Computed values

Compound & Symmetry & Case & Theory & Remark & Result & measured \\
\hline
monoclinic Ta$_3$Hf$_2$ & C2/m & - & PET-OMAD-S (machine-learned potential) & without LO-TO splitting & highest phonon wavenumber at q = 0 (without LO–TO splitting) 136 1/cm & - \\
monoclinic MoTaSe$_4$ & Cm & nanosheet, 1 layer thick & DFT-PBEsol & - & DOS near E$_F$ (about ±0.2 eV) 0.591 states/eV per atom & - \\
ZrInCN & - & (110)-cut slab, approximately 9 Å thick, indexed in the ordered unit cell, with Ga on the outermost In sites & DFT-PBE & - & nearest-neighbor distance averaged over all atoms 2.164 Å; thickness between the outermost atoms 7.026 Å; shortest interatomic distance between a substituted site and the remainder of the film 2.137 Å & - \\
rhombohedral BiSbSe$_2$Te & R3m & nanosheet, 1 layer thick & DFT-PBE & - & computed lowest direct bandgap 1.217 eV & bulk BiSbSe2Te (alloy, R-3m): band gap = 0.16 eV (300 K, onset of infrared transmittance) \\
tetragonal titanium hydride(101) surface & - & 12.7-Å-thick slab & DFT-r2SCAN & - & work function φ 4.07 eV & - \\
trigonal ordered Mg$_{0.5}$Zn$_{0.5}$Se(11$\bar{2}$0) surface & P3m1 & 4.1-Å-thick slab & PBE+D3(BJ) & - & ionisation energy 6.26 eV & - \\
rhombohedral chromium silicon telluride & R$\bar{3}$ & nanosheet, 1 layer thick & PBE+D3(BJ) & - & electron affinity 4.45 eV & - \\
WVS2Te2 & P3m1 & Br substituting for Te (next to 3 W), 12.5% Br & PBE+D3(BJ) & - & DOS near E$_F$ (about ±0.4 eV) 0.466 states/eV per atom; spin polarisation near the Fermi level -13.39 %; total spin magnetic moment of the cell 2.088 μ_B; max. atomic spin moment m$_s$ 0.464 μ_B & - \\